Simulation summary

| Formula | Symmetry | Case | Theory | Remark | Maximum zone-center phonon frequency (no LO-TO splitting) [1/cm] | experiment |
|---|---|---|---|---|---|---|
| intermetallic SrMgCu2Zn2 | P-3m1, trigonal | - | PET-OMat-S (machine-learned potential) | without LO-TO splitting | 238 | - |
| strontium cadmium iodide (Sr2CdI6) | P-31m, trigonal | - | DFT (LDA) | without LO-TO splitting | 150 | - |
| CaMgSbI | R-3m, rhombohedral | - | r2SCAN+D3(BJ) | without LO-TO splitting | 266 | - |
| indium gallium phosphide (In3Ga5P8) | P3m1, trigonal | - | PET-OMat-S (machine-learned potential) | without LO-TO splitting | 362 | - |
| NBrCl | P-1, triclinic | (100) biaxial strain, ε = +0.8% | rVV10 | without LO-TO splitting | 2303 | - |
| AuSbTe | C2/c, monoclinic | - | PET-OMat-S (machine-learned potential) | without LO-TO splitting | 150 | highest zone-centre phonon 159 cm⁻¹ (micro-Raman) |
| chromium phosphide (CrP2) | P-6m2, hexagonal | - | PET-OMat-S+D3(BJ) (machine-learned potential) | without LO-TO splitting | 549 | - |
| Ba2TaO4 | I4/mmm | at 2 GPa | MACE-MPA-0 (machine-learned potential) | without LO-TO splitting | 490 | - |
| L12 PdCu3 | Pm-3m | - | DFT-PBEsol | without LO-TO splitting | 249 | - |
| cobalt tin silicide (CoSnSi) | P21/m, monoclinic | - | MACE-MPA-0 (machine-learned potential) | without LO-TO splitting | 312 | - |
| Al5PAsSb3 | Imm2, orthorhombic | - | DFT (r2SCAN) | without LO-TO splitting | 395 | - |
| Sc4PSe3 | Pm-3m, cubic | (111) biaxial strain, ε = +1% | PET-OMAD-S (machine-learned potential) | without LO-TO splitting | 290 | - |
| α-Sr2VO4 | - | (100) biaxial strain, ε = +2.4% | MACE-MPA-0 (machine-learned potential) | without LO-TO splitting | 485 | unstrained Sr2VO4 (I4/mmm): highest zone-centre phonon 605 cm⁻¹ (polycrystal, 280 K, Lorentz fit to infrared reflectivity) |
| silver indium gallium telluride (Ag2InGaTe4) | I-4, tetragonal | pressurized to 8 GPa | DFT (r2SCAN) | without LO-TO splitting | 238 | - |
| intermetallic V2WTi | Fm-3m, cubic | pressurized to 3 GPa | SG4 | without LO-TO splitting | 267 | - |
| double perovskite MgLa2GeO6 | - | uniaxial strain ∥ [11-20]: +3%, transverse dimensions constant | DFT (r2SCAN) | without LO-TO splitting | 692 | - |
| Cd4Zn3S5Te2 | R3m, rhombohedral | - | PET-OMat-S+D3(BJ) (machine-learned potential) | without LO-TO splitting | 321 | - |
| CsKBr2 | Fm-3m | - | DFT (r2SCAN) | without LO-TO splitting | 82 | - |
| ZrNbRe2 | P4/mmm | +2.25% shear strain between [100] and [001] | DFT (r2SCAN) | without LO-TO splitting | 283 | - |
| NaLiSrSiO4 | I-4, tetragonal | (001) biaxial strain, ε = -3% | DFT (r2SCAN) | without LO-TO splitting | 895 | - |
| KRb3Cl4F4 | Amm2, orthorhombic | sheared by +3.6% between the [001] and [100] axes | hybrid DFT (HSE06) | without LO-TO splitting | 484 | - |
| zirconium tantalum silicide (ZrTaSi) | I4/mmm, tetragonal | sheared by +1.5% between the [001] and [100] axes | PET-MAD-S 1.6 (machine-learned potential) | without LO-TO splitting | 329 | - |
| intermetallic LaHfRh2 | P4/mmm, tetragonal | - | DFT-PBEsol | without LO-TO splitting | 169 | - |
| SrCaNCl | R3m, rhombohedral | - | DFT-PBEsol | without LO-TO splitting | 411 | - |